First-principles data

PBEsol predicts that tetragonal HfZrNbSb in I4/mmm has a ΔH$_f$ of -0.4 eV/atom. r2SCAN gives monoclinic SbGa$_3$Se$_4$Te$_2$ in Cm a V/N of 30 Å³ per atom. PBEsol gives monoclinic ordered Ba$_{0.5}$Sr$_{0.5}$Mg$_2$O$_3$ in C2/m a harmonic mean of the directional hole effective masses of 0.864 mₑ. r²SCAN+rVV10 predicts that TiMoSe2Te2 in P3m1 has a calculated band gap E$_g$ of 0.0 eV. PBEsol predicts that Y4CSn2 in I4/mmm (remark: without LO-TO splitting) has a top zone-centre optical mode of 480 cm-1. PBEsol gives monoclinic HfTaTi$_2$O$_8$ in C2/m (+4.5% biaxial strain in the (001) plane) a DOS within ~0.4 eV of E$_F$ of 0.518 states/eV per atom, a degree of spin polarisation around E$_F$ of 52.19 %, a maximum atom-resolved spin moment of 0.379 μ_B, a strain energy of 42.48 meV per atom and an average of the two in-plane principal stresses (tension taken as positive) of 13.54 GPa. LDA predicts that Cs2H2SSe in P-1 (P-1 order with 100% unlike pairs) (remark: doubtful: it includes the strain energy of another functional's geometry) has a total energy with respect to the P1-ordered phase of -1.040 meV per atom. PET-OMat-S (machine-learned potential) gives orthorhombic V$_2$WRu$_3$Si$_3$ in Amm2 (remark: without LO-TO splitting) a top zone-centre optical mode of 459 cm-1. In the lab, As2S3 (phase not stated) shows a band gap of 2.44 eV. AM05 gives As2S3 in R-3c (remark: doubtful: the gap is so narrow that the bands may be crossed or inverted) a calculated band gap E$_g$ of 0.0 eV. r2SCAN predicts that Ta4Pt5 in I4/mmm has a DOS within ~0.2 eV of E$_F$ of 0.901 states/eV per atom. HSE06 gives Pt4Cd3Al in I4/mmm an elastic stiffness coefficient c$_{33}$ of 225.8 GPa, an elastic stiffness coefficient c$_{44}$ of 67.53 GPa, a ν (Hill average) of 0.341, a longitudinal sound speed in the polycrystalline material of 4.074 km/s, a shear sound speed (polycrystalline) of 2.001 km/s and a Debye temperature from elastic constants of 263.5 K. HSE06 gives Mg2Cd4Se5S in P1 a V/N of 27 Å³ per atom. r2SCAN gives LuAlO3 in R3m a V/N of 10 Å³ per atom. r2SCAN gives K3BAs2 in C2/c a harmonic mean of the directional hole effective masses of 0.995 mₑ. When unstrained Fe (Im-3m) is measured, the volume is 11.64 Å³/atom (10 K, diffraction). r2SCAN gives hcp Fe (+3% uniaxial strain along [1-100]) a V/N of 10 Å³ per atom. r2SCAN gives orthorhombic ordered Hf$_{1.5}$Ti$_{0.5}$Ir$_3$ in Amm2 a DOS within ~0.2 eV of E$_F$ of 0.761 states/eV per atom. MACE-MPA-0 (machine-learned potential) predicts that tetragonal LuRhIn$_5$ in P4/mmm has a lowest zone-centre optic mode frequency (negative when imaginary) of 66.95 cm-1. r2SCAN gives Pd4Ge in P4/nbm (on the lattice of Au4Ge) a reflectance at 589 nm of 56.32 %, a n(589 nm) of 2.486, a k (589 nm) of 3.258, a n(193 nm) of 1.014 and a k (193 nm) of 1.541. PBEsol+DMFT predicts that monoclinic CrCo$_2$ in Cm (at 8 GPa) has a largest local d moment surviving at long times in the paramagnet of 0.288 μ_B, a largest equal-time local magnetic moment of any d shell of 2.013 μ_B and a quasiparticle mass enhancement of 1.488. RPA@r²SCAN predicts that CaCu2In in R-3m has a ΔH$_f$ of -0.2 eV/atom. LDA gives orthorhombic VTe in Cmcm (remark: doubtful: it includes the strain energy of another functional's geometry) a ΔH$_f$ of -0.1 eV/atom. MS-PBEl predicts that tetragonal Cr$_2$Co$_3$ in I4/mmm (at 20 GPa) has a DOS within ~0.2 eV of E$_F$ of 1.010 states/eV per atom and a maximum atom-resolved spin moment of 1.110 μ_B. PBEsol gives tetragonal MnIr$_4$CuGa$_2$ in P4/mmm (remark: not the ground state) a net magnetization of 0.4 μ_B/atom. MACE-MPA-0 (machine-learned potential) predicts that hexagonal PdPtGe in P6$_3$mc has an elastic stiffness coefficient c$_{44}$ of 54.33 GPa, a ν (Hill average) of 0.367, a longitudinal sound speed in the polycrystalline material of 4.063 km/s, a shear sound speed (polycrystalline) of 1.859 km/s and a Debye temperature from elastic constants of 246.6 K. PBEsol+DMFT gives rhombohedral NbZn$_4$ in R$\bar{3}$m a largest local d moment surviving at long times in the paramagnet of 0.148 μ_B, a largest equal-time local magnetic moment of any d shell of 1.764 μ_B and a quasiparticle mass enhancement of 1.087. PBEsol gives alpha-Sr$_2$VO$_4$ (+0.75% biaxial strain in the (001) plane) a DOS within ~0.2 eV of E$_F$ of 0.358 states/eV per atom, a degree of spin polarisation around E$_F$ of 83.95 %, a maximum atom-resolved spin moment of 0.749 μ_B, a strain energy of 1.282 meV per atom and an average of the two in-plane principal stresses (tension taken as positive) of 1.957 GPa. MACE-MPA-0 (machine-learned potential) gives Sr2RhMnN in P4/mmm a ΔH$_f$ of 0.0 eV/atom. r2SCAN gives orthorhombic Ag$_7$Al in Pmmm a Debye temperature from elastic constants of 227.9 K. HSE06 gives Na2HfF6 in Immm a calculated min. direct gap of 8.722 eV. HSE06 gives tetragonal IrPt$_4$Ni$_3$ in I4/mmm a calculated band gap E$_g$ of 0.0 eV. rVV10 gives monoclinic C$_8$H$_4$As$_2$ in P2$_1$/c (at 4.5 GPa) an a of 4.028 Å, a b-axis length of 8.837 Å, a lattice parameter c of 9.841 Å, a ρ of 2.568 g/cc, an average distance from each atom to its closest neighbor of 1.260 Å and a distance from arsenic to the closest atom in its first coordination shell of 1.738 Å. MACE-MPA-0 (machine-learned potential) predicts that hexagonal SrIr$_2$In$_9$ in P6/mmm (-2.4% biaxial strain in the (11-20) plane) has a strain energy of 5.064 meV per atom and an average of the two in-plane principal stresses (tension taken as positive) of -1.421 GPa.